Crystal, System, Method, Calculated bandgap energy [eV], measured
B20 ruthenium monosilicide, biaxially strained by +1.5% in the (001) plane, HSE12s, 0.64, unstrained RuSi (P213): band gap 0.26 eV (electrical transport)